Ca2 Cu2 La1 Se6 Y1 (Pm) / hybrid DFT (HSE06) / atomic volume: 25.1 Å³/atom
Ga1 In3 P1 Sb3 (Pm) / PET-MAD-S 1.6 (machine-learned potential) (remark: without LO-TO splitting) / highest phonon wavenumber at q = 0 (without LO–TO splitting): 313 cm^-1
FeBi2PbO6 (R3), R3 order with 29% unlike pairs / PET-OMat-S (machine-learned potential) / atomic volume: 14.8 Å³/atom
As1 Au3 H3 La3 P2 (R3) / DFT (r2SCAN) / CBM effective mass: 0.22 m0
Au3 Ta1 Te4 (P-42m), +1% (001) biaxial strain / MACE-MPA-0 (machine-learned potential) (remark: doubtful: it relaxed to a cell whose proportions differ from the given one's by over 8%) / E(ε) − E(0): 0.724 meV atom⁻¹ / average in-plane stress (tensile positive): 0.370 GPa
Fe1 Ir3 Ta4 (I4/mmm) / hybrid DFT (HSE06) / heat of formation: -0.37 eV/atom
Mn1 Rh1 Te1 (F-43m) / SevenNet-l3i5 (machine-learned potential) / Voigt–Reuss–Hill shear modulus: 13.44 GPa / polycrystalline Young's modulus (Hill): 38.84 GPa / C11: 119.7 GPa / C12: 117.0 GPa / C44: 38.64 GPa / Poisson's ratio (Voigt–Reuss–Hill average): 0.445
Mn5 Ni7 (Cmmm) / DFT (PBEsol) (remark: doubtful) / net spin moment: 0.46 Bohr magnetons per atom
Co1 In1 Sc2 (P4/mmm) / MACE-MPA-0 (machine-learned potential) / atomic volume: 18.9 Å³/atom
Co6 Nb1 V1 (P-6m2) / rVV10 / heat of formation: -0.17 eV/atom
Ce2 Co1 Ru1 Si2 (P-4m2) / MACE-MPA-0 (machine-learned potential) / bulk modulus B: 68 GPa
Bi2 N2 O1 S1 Th4 (C222) / v2-sregTM / strong-absorption edge at α = 10 × 10⁴ cm⁻¹: 0.853 eV / reflectance at 589 nm: 41.66 % / 589 nm refractive index: 4.126 / k (589 nm): 1.419 / 193 nm refractive index: 1.537 / k (193 nm): 1.660
Br2 Cl4 K2 Te1 (I4/mmm) / optB88-vdW (remark: without LO-TO splitting) / highest phonon wavenumber at q = 0 (without LO–TO splitting): 269 cm^-1
rhodium aluminide (RhAl) (P213), in the PtAl lattice / PBEsol+DMFT / highest long-lived on-site d-electron moment in the paramagnetic (PM) phase: 0.000 Bohr magnetons / instantaneous d-shell moment (maximum over sites): 1.141 Bohr magnetons / mass enhancement m*/m: 1.088
CH3N3O2S (P-1), ε = +3% along [001], all other strain components zero / DFT-LDA / harmonic mean of the directional hole effective masses: 5.266 m0
O6 Pd1 Ta2 (P-421m) / hybrid DFT (HSE06) / strong-absorption edge at α = 10 × 10⁴ cm⁻¹: 1.698 eV / reflectance at 589 nm: 44.39 % / 589 nm refractive index: 1.574 / k (589 nm): 2.167 / 193 nm refractive index: 2.747 / k (193 nm): 1.415
Cu4 Mo1 Ni3 (P-4m2) / PET-OMat-S (machine-learned potential) / lowest q = 0 optical phonon frequency ν_opt (minus sign if imaginary): 120.9 cm^-1
C2H4N2S2 (P21/c), at 1 GPa / DD-r²SCANH / calculated direct band gap: 4.132 eV
TaNi7 (Fm-3m), -3% uniaxial strain along [110] / PBEsol+DMFT / highest long-lived on-site d-electron moment in the paramagnetic (PM) phase: 0.346 Bohr magnetons / instantaneous d-shell moment (maximum over sites): 1.055 Bohr magnetons / mass enhancement m*/m: 1.739
orthorhombic tridymite (silicon dioxide) (C2221) / DFT (r2SCAN) / atomic volume: 14.9 Å³/atom; vs lab value: volume = 15.08 Å³/atom (diffraction)
Ga1 O2 V1 (R-3m) / DFT (PBEsol) / heat of formation: -1.83 eV/atom
aluminum tetraoxycarbide (Al4CO4) (Cmc21), uniaxial [100] strain of +0.5% / hybrid DFT (HSE06) / longest center-to-vertex distance in the C coordination polyhedron: 1.956 angstrom / mean transverse strain ε_trans: -0.176 %
Hf2SiGe3 (C2) / DFT (PBEsol) / heat of formation: -0.55 eV/atom
Cd1 Co1 Cs1 H6 (P312), at 3 GPa / hybrid DFT (HSE06) / cell length a: 4.689 angstrom / cell length c: 6.055 angstrom / ρ: 4.470 g/cm³ / mean nearest-neighbour (NN) spacing: 1.717 angstrom